Computed values

At the PBE level, NbOS [Cmmm] (at 9 GPa) shows an average volume per atom of 14.9 Å³/atom.
At the WC level, ZnPbSeTe [P3m1, #156] shows an average volume per atom of 31.2 Å³/atom.
According to PBEsol, LaScTa2O8 [Cm, #8] (-1% biaxial strain in the (001) plane) has an average volume per atom of 13.1 Å³/atom.
At the PBEsol level, ordered Cd0.5Zn0.5S [P3m1, #156] (+2% biaxial strain in the (0001) plane) shows an average volume per atom of 22.5 Å³/atom.
At the rigid-ion Morse (force field) level, ordered MgSn0.5Si0.5O3 [R3, #146] (+1.5% biaxial strain in the (0001) plane) shows an average volume per atom of 10.5 Å³/atom.
According to r2SCAN, Hf2N2O [Cmc21, #36] has an average volume per atom of 20.1 Å³/atom.
According to r2SCAN, Al3GaO6 [Cm] (+3% biaxial strain in the (010) plane) has an average volume per atom of 10.1 Å³/atom.
According to PET-OMat-S+D3(BJ) (machine-learned potential), ordered Hf0.5Ti0.5O2 [P21, #4] (-2.25% biaxial strain in the (001) plane) has an average volume per atom of 10.3 Å³/atom.
According to AM05+U, Ni3Pb2S2 [R-3m, #166] (-1% biaxial strain in the (0001) plane) has an average volume per atom of 16.0 Å³/atom. As measured, unstrained Ni3Pb2S2 (R-3m) has a volume of 17.51 Å³/atom (diffraction).
At the PET-OMAD-S (machine-learned potential) level, ordered Si0.5Ge0.5 [I-4m2, #119] shows an average volume per atom of 16.6 Å³/atom.
According to PBEsol, NbVN2 [Pmm2, #25] (-1% uniaxial strain along [100]) has an average volume per atom of 9.5 Å³/atom.
At the PBEsol level, Au4NF [P-43m, #215] (remark: doubtful) shows an average volume per atom of 18.2 Å³/atom.
According to SevenNet-0 (machine-learned potential), B2 AuZn [Pm-3m, #221] (-1.2% biaxial strain in the (001) plane) has an average volume per atom of 16.4 Å³/atom. As measured, unstrained AuZn (Pm-3m) has a volume of 16.23 Å³/atom (diffraction).
According to PBEsol, Ba3Zr2TiO9 [P4/mmm, #123] has an average volume per atom of 14.0 Å³/atom.
According to PET-OMAD-S (machine-learned potential), BiP3Se2Te4 [Imm2] has an average volume per atom of 24.3 Å³/atom.
At the PBEsol level, TiSi6C7 [R3m, #160] (+1.5% biaxial strain in the (0001) plane) shows an average volume per atom of 11.0 Å³/atom.
According to LDA, ordered Ba0.5Sr0.5TiO3 [Fm-3m, #225] (-1.5% biaxial strain in the (001) plane) has an average volume per atom of 11.7 Å³/atom.
At the PBE level, Ca3Ni4Ge4 [I-43m] shows an average volume per atom of 18.0 Å³/atom.
At the GFN1-xTB (tight binding) level, Ga2PAs [P3m1] shows an average volume per atom of 23.2 Å³/atom.
According to MEAM (force field), beta-TiPt (at 6 GPa) has an average volume per atom of 15.6 Å³/atom. Experiment gives TiPt (Pm-3m) at ambient pressure a volume of 16.26 Å³/atom (diffraction).
According to PET-OMat-S (machine-learned potential), ordered PbZrSe1.5Te1.5 [Amm2, #38] has an average volume per atom of 35.9 Å³/atom.
According to LDA, HfNbC2 [R-3m, #166] has an average volume per atom of 11.5 Å³/atom.
At the PBE level, PbCd2S3 [Imm2, #44] shows an average volume per atom of 29.4 Å³/atom.
According to PBEsol, B2 AlCo [Pm-3m, #221] has an average volume per atom of 11.3 Å³/atom.
According to PBEsol, Ti3Sn [Pm-3m, #221] (-0.75% uniaxial strain along [001]) has an average volume per atom of 17.4 Å³/atom.
At the LDA level, Na2NiO2 [Immm, #71] shows an average volume per atom of 11.6 Å³/atom. In the lab, Na2NiO2 (Cmc21) shows a volume of 11.84 Å³/atom (diffraction).
At the PET-OMat-S (machine-learned potential) level, CaZrC4 [P-1, #2] shows an average volume per atom of 13.1 Å³/atom.
According to PBE, SmCoGe [Pnma, #62] has an average volume per atom of 18.2 Å³/atom.
At the PET-OMat-S (machine-learned potential) level, Cd3PSb [Pmm2, #25] (-0.5% biaxial strain in the (001) plane) shows an average volume per atom of 27.9 Å³/atom.
At the MACE-MPA-0 (machine-learned potential) level, PbTi2SnS6 [P4/mmm] shows an average volume per atom of 21.2 Å³/atom.
According to MACE-MPA-0+D3(BJ) (machine-learned potential), Cs2CdSeSO6 [R-3m, #166] (R-3m order with 100% unlike pairs) has an average volume per atom of 18.6 Å³/atom.
At the MACE-MPA-0 (machine-learned potential) level, ZrSiS [P4/nmm, #129] (-1% biaxial strain in the (001) plane) shows an average volume per atom of 16.6 Å³/atom. In the lab, unstrained ZrSiS (P4/nmm) shows a volume of 16.95 Å³/atom (diffraction).